compound & symmetry & functional & remark & result & measured \\
\hline
Rb2SmYSe4 & P2/m & r2SCAN+rVV10 & - & Rb 4p orbital occupancy per atom 6.0; occupied Rb 4p band center relative to the valence band maximum -10.44 eV; Sm 5d orbital occupancy per atom 1.8; Y 4d orbital occupancy per atom 1.7; Se 4p orbital occupancy per atom 4.9; occupied Se 4p band center relative to the valence band maximum -1.47 eV & - \\
ZrPt$_{2}$ & Pnma & r2SCAN & - & EFG tensor eigenvalue V$_{zz}$ for Zr -3.48 ×10²¹ V/m²; η$_{Q}$(Zr) 0.85; magnitude of e²qQ/h at the Zr site 14.8 MHz; frequency of the uppermost Zr NQR line 4.01 MHz & - \\
TiTa$_{4}$Fe$_{5}$ & P4/mmm & r2SCAN & - & shear modulus of elasticity 86.8 GPa; Young's modulus 226 GPa; Poisson's ratio (μ) 0.30; calculated density 12.3 g/cm³; incompressibility K 191 GPa; elastic anisotropy (universal index) 0.06 & - \\
trirutile-type NiSb$_{2}$O$_{6}$ & - & r2SCAN+U & - & average volume of nickel atoms by Bader partitioning 8.7 Å3; average volume of antimony atoms by Bader partitioning 8.9 Å3; average volume of oxygen atoms by Bader partitioning 12.3 Å3 & - \\
NaCaSb & P$\bar{6}$2m & r2SCAN+rVV10 & - & average electron effective mass 0.35 m0 & - \\
NaCoF$_{6}$ & R$\bar{3}$m & r2SCAN+U & - & ΔE$_{f}$ -1.87 eV atom⁻¹ & - \\
Sc$_{3}$Zr$_{3}$MnAs$_{2}$ & P$\bar{6}$2m & r2SCAN & - & Sc 3d orbital occupancy per atom 1.8; Sc 3d-band center vs. E$_{F}$ (occupied states) -1.58 eV; Zr 4d orbital occupancy per atom 3.2; Zr 4d-band center vs. E$_{F}$ (occupied states) -1.71 eV; Mn 3d orbital occupancy per atom 5.7; Mn 3d-band center vs. E$_{F}$ (occupied states) -2.47 eV & - \\
Sc$_{3}$Ni$_{7}$B$_{2}$ & R$\bar{3}$m & r2SCAN & - & width of the hyperbolic region 0.00 eV; mean imaginary part of the interband dielectric function from 800 to 2500 nm 42 & - \\
CaMnO3 & P6322 & r2SCAN+U & - & EFG tensor eigenvalue V$_{zz}$ for Ca 0.60 ×10²¹ V/m²; η$_{Q}$(Ca) 0.00; magnitude of e²qQ/h at the Ca site 0.592 MHz; frequency of the uppermost Ca NQR line 0.127 MHz; EFG tensor eigenvalue V$_{zz}$ for Mn -2.00 ×10²¹ V/m²; η$_{Q}$(Mn) 0.00 & - \\
SrCaSeS & R3m & r2SCAN+rVV10 & - & elastic stiffness constant C$_{11}$ 98.8 GPa; elastic stiffness constant C$_{12}$ 27.7 GPa; elastic stiffness constant C$_{13}$ 35.1 GPa; elastic stiffness constant C$_{33}$ 92.7 GPa; elastic stiffness constant C$_{44}$ 44.6 GPa; elastic stiffness constant C$_{14}$ 10.9 GPa & - \\
InV(BF4)F2 & P1 & r2SCAN+U+rVV10 & - & bulk modulus B$_{0}$ 13 GPa & - \\
Sr$_{6}$BiSb$_{2}$P & P2$_{1}$/c & r2SCAN+rVV10 & - & electron DOS effective mass 0.20 m0; N$_{C}$ (300 K) 2.2e+18 per cm³; splitting between the lowest and second-lowest conduction bands 0.24 eV; m$_{h}$* 2.1 m0; density-of-states mass m$_{d}$* for holes 2.6 m0; effective density of states for holes at T = 300 K 1e+20 per cm³ & - \\
Pu$_{2}$O$_{3}$ & Ia$\bar{3}$ & r2SCAN & - & energy above the convex hull 0.0 meV atom⁻¹; cohesive energy 6.44 eV atom⁻¹; calculated density 10.71 g/cm³; E$_{form}$ (SOC) -3.409 eV atom⁻¹ & density = 10.2 g/cm³ (cubic, theoretical (fully dense)); Pu2O3 (phase not stated): formation enthalpy = -1656 kJ/mol (298.15 K) \\
CuBi & Pmma & r2SCAN+rVV10 & - & reflectance at 450 nm 58 %; reflectance at 550 nm 56 %; reflectance at 633 nm 59 %; reflectance at 650 nm 59 % & - \\
TiPt4In & Cmcm & r2SCAN & - & C$_{abs}$/V of a small sphere in water (400–700 nm) 9.1 μm²/μm³; C$_{abs}$/V of a small sphere in water (700–1350 nm) 2.9 μm²/μm³ & - \\
LiTaO$_{3}$ & P$\bar{1}$ & HSE06 & - & computed energy band gap 5.91 eV & LiTaO3 (R3c): band gap = 4.6 eV \\
Gd3Fe4CmO12 & Pm & HSE06 & - & computed energy band gap 3.64 eV & - \\
NiRuZnGe & F$\bar{4}$3m & r2SCAN & - & Im ε$_{inter}$ at ħω = 0.5 eV 48; Im ε$_{inter}$ at ħω = 0.75 eV 29; Im ε$_{inter}$ at ħω = 1 eV 22; Im ε$_{inter}$ at ħω = 1.25 eV 20; Im ε$_{inter}$ at ħω = 1.5 eV 17; Im ε$_{inter}$ at ħω = 2 eV 18 & - \\
HgS & Pmn2$_{1}$ & r2SCAN+SOC & - & spin-orbit-induced spin splitting in the valence band 0.00 meV; spin splitting of the conduction band 0.00 meV; conduction band spin splitting parameter α$_{c}$ 0.11 eV Å & - \\
TiFeAl & Cmcm & r2SCAN & - & ħω_p (intraband, unscreened) 3.76 eV; lowest unscreened intraband plasma energy over electric-field directions 3.38 eV; lowest-energy plasmon 17.17 eV; percentage of solar radiation absorbed by an opaque slab 45 %; light transmittance τ$_{v}$ of a 10 nm layer 24 %; width of the hyperbolic region 0.00 eV & - \\
Rh3Pt & Pm-3m & r2SCAN & - & wavelength of the reflectance dip 400 nm; minimum reflectance of the dip 74 % & - \\
MnFe & Pmmn & r2SCAN & - & net magnetization 0.00 μB/atom & - \\
Ni$_{2}$AuIn & Fm$\bar{3}$m & r2SCAN & - & closest Ni–Au contact distance 2.65 Å; closest Ni–In contact distance 2.65 Å & - \\
YCoPdSi$_{2}$ & I$\bar{4}$m2 & r2SCAN & metallic, and in good metals electrons carry most of the heat & B/G ratio 1.68; P-wave velocity V$_{P}$ 6.18 km/s; speed of sound (transverse waves) 3.55 km/s; mean acoustic wave velocity 3.95 km/s; Debye temperature 467 K; minimum phonon thermal conductivity 1.2 W/mK & - \\
C$_{7}$H$_{6}$ClNO$_{2}$ & P$\bar{1}$ & r2SCAN+rVV10 & - & volume per atom 10.0 Å3/atom & volume = 10.99 Å³/atom (293 K, diffraction) \\
CaAgBi & P$\bar{6}$2m & r2SCAN+rVV10 & - & N(E$_{F}$) 0.005 per eV per atom & - \\
Sc$_{9}$MgZr$_{2}$ & P4/mmm & r2SCAN & - & average volume of scandium atoms by Bader partitioning 19.3 Å3; average volume of magnesium atoms by Bader partitioning 28.8 Å3; average volume of zirconium atoms by Bader partitioning 45.4 Å3 & - \\
Ca$_{2}$MgRh$_{4}$Ge$_{3}$ & P$\bar{4}$m2 & r2SCAN & - & shear modulus of elasticity 40.4 GPa; Young's modulus 109 GPa; Poisson's ratio (μ) 0.35; calculated density 6.77 g/cm³; incompressibility K 118 GPa; elastic anisotropy (universal index) 0.32 & - \\
CaCuAs$_{2}$O$_{7}$ & P2$_{1}$/c & r2SCAN+U & - & magnitude of e²qQ/h at the Cu site 97.0 MHz; frequency of the uppermost Cu NQR line 49.4 MHz & - \\
YZnAl & Pnma & r2SCAN & - & elastic stiffness constant C$_{44}$ 71.0 GPa; elastic stiffness constant C$_{55}$ 60.9 GPa; elastic stiffness constant C$_{66}$ 64.1 GPa & - \\
Cu$_{2}$Au$_{2}$Sn & P4/mbm & r2SCAN & - & volume per atom 16.4 Å3/atom & - \\
C$_{6}$H$_{14}$N$_{4}$S$_{2}$ & P$\bar{1}$ & r2SCAN+rVV10 & - & S 3p orbital occupancy per atom 4.3; occupied S 3p band center relative to the valence band maximum -1.63 eV & - \\